{"formula": "trigonal Al2 In1", "sg": "P-3m1", "xc": "LDA", "DOS within ~0.2 eV of E_F [states/eV per atom]": 0.424, "⟨v_F⟩ [10⁵ m/s]": 12.93}
{"formula": "tetragonal As1 Ga2 N1", "sg": "P-4m2", "xc": "SCAN", "cell volume per atom [Å³ per atom]": 16.4}
{"formula": "trigonal ordered ZnS0.75Se0.25", "sg": "P3m1", "case": "+1.2% shear deformation between [0001] and [1-100]", "xc": "PBE", "ΔE vs. the undeformed cell [meV atom⁻¹]": 0.254, "σ_shear [GPa]": 0.324}
{"formula": "rhombohedral C2 Mo1 Ta1", "sg": "R-3m", "case": "pressure: 3 GPa", "xc": "PBE", "cell volume per atom [Å³ per atom]": 10.7}
{"formula": "cubic Rb2SiF6", "sg": "Fm-3m", "xc": "PBE", "remark": "without LO-TO splitting", "ω_max(Γ) [cm^-1]": 686, "experiment": "highest zone-centre phonon = 732 cm⁻¹ (powder, infrared absorption in Nujol mull)"}
{"formula": "ZrSi3C4", "sg": "P3m1", "xc": "PBEsol", "calculated minimum vertical band gap [eV]": 0.500}
{"formula": "KYS2", "sg": "R-3m", "xc": "revPBE", "calculated VBM–CBM gap [eV]": 2.44, "experiment": "KYS2 (R-3m): band gap = 4.01 eV (doped, band edge in photoluminescence excitation)"}
{"formula": "La2VAlO6", "sg": "P4/mmm", "xc": "PBEsol", "density ρ [g/cc]": 6.740, "average nearest-neighbor distance ⟨d_NN⟩ [Å]": 2.048, "length of lattice vector a [Å]": 3.809, "c [Å]": 7.671, "average V-site bond length (6 nearest neighbors) [Å]": 1.928}
{"formula": "Bi1 Sb5 Te9", "case": "2D sheet, +2% uniaxial strain along the shortest lattice vector, other dimensions fixed", "xc": "HSE06@PBE", "valence band maximum below the vacuum level [eV]": 5.31}
{"formula": "monoclinic Al1 B1 Ga2 Sb4", "sg": "Pm", "xc": "PBE", "mean radius of the first coordination shell around the antimony site [Å]": 2.562}
{"formula": "α-quartz SiO2", "sg": "P3_221", "xc": "non-SCC DFTB (tight binding)", "isotropic shear modulus μ (Hill approximation) [GPa]": 34.84, "Hill-averaged Young's modulus [GPa]": 70.77, "energy per atom referenced to the C2221 structure [meV atom⁻¹]": -6.42, "experiment": "shear modulus = 45 GPa (quartz, isotropic polycrystalline average), Young's modulus = 76 GPa (quartz, single crystal, whisker, along whisker axis)"}
{"formula": "tetragonal Hg2 Lu1 Mn1", "sg": "P4/mmm", "case": "+2% equibiaxial strain in (100), other strain components zero", "xc": "MACE-MPA-0 (machine-learned potential)", "ΔE vs. the undeformed cell [meV atom⁻¹]": 7.090, "half-trace of the in-plane stress tensor (compression negative) [GPa]": 2.535}
{"formula": "rutile VO2", "sg": "P42/mnm", "case": "spins alternating (110) planes", "xc": "LDA+U", "net spin moment [μB/atom]": 0.00}
{"formula": "tetragonal Bi1 Ca4 O1 P1", "sg": "I4mm", "case": "biaxial ε_∥ = -0.5%, (100) plane", "xc": "PET-MAD-S 1.6 (machine-learned potential)", "remark": "without LO-TO splitting", "ω_max(Γ) [cm^-1]": 397}
{"formula": "Pd11Ni2Ga3Al2", "sg": "C2/m", "xc": "PBE", "largest atomic spin magnetic moment [Bohr magnetons]": 0.000}
{"formula": "Ni2Cu3Al2", "sg": "R3m", "xc": "PET-OMat-S (machine-learned potential)", "isotropic shear modulus μ (Hill approximation) [GPa]": 50.13, "Hill-averaged Young's modulus [GPa]": 133.7, "elastic stiffness constant C11 [GPa]": 200.6, "elastic stiffness constant C12 [GPa]": 96.68, "elastic stiffness constant C13 [GPa]": 88.50, "elastic stiffness constant C33 [GPa]": 266.7}
{"formula": "tetragonal ordered CoGe0.4Si0.6", "sg": "P4/mmm", "case": "biaxial ε_∥ = +0.75%, (001) plane", "xc": "SevenNet-0 (machine-learned potential)", "cell volume per atom [Å³ per atom]": 11.5}
{"formula": "CsPbI2Br perovskite", "sg": "P4/mmm", "xc": "PBEsol", "remark": "doubtful", "energy per atom referenced to the Pmmm structure [meV atom⁻¹]": -11.61}
{"formula": "tetragonal Nb2 O6 Sn1 Sr1", "sg": "P4/mmm", "xc": "MACE-MPA-0 (machine-learned potential)", "elastic stiffness constant C44 [GPa]": 26.07, "polycrystalline Poisson's ratio ν (Hill average)": 0.373, "longitudinal wave velocity of the polycrystalline aggregate [km s⁻¹]": 6.527, "speed of sound (shear waves, polycrystal) [km s⁻¹]": 2.933, "Debye temperature derived from elastic moduli [K]": 411.6}
{"formula": "Sn3N2P2", "sg": "P21/m", "xc": "PBEsol", "density ρ [g/cc]": 5.303, "average nearest-neighbor distance ⟨d_NN⟩ [Å]": 2.200, "length of lattice vector a [Å]": 8.142, "cell length b [Å]": 3.924, "c [Å]": 9.367, "conventional unit cell angle β [degrees]": 111.0}
{"formula": "orthorhombic Co1 Fe1 Ge1 O4", "sg": "Pnma", "xc": "PBE+U", "ΔE_f [eV per atom]": -1.76}
{"formula": "orthorhombic Br2 F2 Ti1", "sg": "Cmmm", "case": "biaxial ε_∥ = -2%, (010) plane", "xc": "LDA", "ΔE vs. the undeformed cell [meV atom⁻¹]": 11.06, "half-trace of the in-plane stress tensor (compression negative) [GPa]": -4.093}
{"formula": "tetragonal Bi1 O4 P1", "sg": "I4_1/amd", "xc": "PBE", "cell volume per atom [Å³ per atom]": 13.5, "experiment": "Bi1 O4 P1 (P21/m): volume = 13.44 Å³/atom (diffraction)"}
{"formula": "CsHgSbSe3", "sg": "Cmc21", "case": "+1% biaxial strain in the (100) plane", "xc": "PBE0@PBE", "calculated VBM–CBM gap [eV]": 2.22, "experiment": "unstrained CsHgSbSe3 (orthorhombic): band gap = 1.65 eV"}
{"formula": "orthorhombic ordered Sn0.5Ge0.25Si0.25O2", "sg": "Pmmm", "xc": "HSE06@PBE", "calculated minimum vertical band gap [eV]": 2.898}
{"formula": "orthorhombic Ta3 Ti1", "sg": "Cmmm", "xc": "r2SCAN", "cell volume per atom [Å³ per atom]": 17.9}
{"formula": "Sn7Si5", "sg": "P3m1", "case": "-1.2% uniaxial strain along [11-20]", "xc": "GFN1-xTB (tight binding)", "ΔE vs. the undeformed cell [meV atom⁻¹]": 0.693, "uniaxial tensile stress (negative in compression) [GPa]": -0.421}
{"formula": "T′-phase Sm2CuO4", "case": "at the lattice parameters of Pr2CuO4", "xc": "PBEsol", "average nearest-neighbor distance ⟨d_NN⟩ [Å]": 2.150, "average Sm-site bond length (8 nearest neighbors) [Å]": 2.451}
{"formula": "SnGeO4", "sg": "Cmmm", "case": "+0.5% uniaxial strain along [100]", "xc": "CHGNet 0.3.0 (machine-learned potential)", "remark": "without LO-TO splitting", "ω_max(Γ) [cm^-1]": 723}
{"formula": "CuAu-ordered GaSb0.5As0.5", "case": "biaxial ε_∥ = +0.75%, (100) plane", "xc": "PET-OMAD-S+D3(BJ) (machine-learned potential)", "remark": "without LO-TO splitting", "ω_max(Γ) [cm^-1]": 246}
{"formula": "trigonal ordered In0.5Ga0.5S0.25Se0.75", "sg": "P3m1", "xc": "PET-OMat-S+D3(BJ) (machine-learned potential)", "remark": "without LO-TO splitting", "ω_max(Γ) [cm^-1]": 284}
{"formula": "ThPdSn", "sg": "F-43m", "xc": "LDA", "ΔE_f [eV per atom]": -0.90}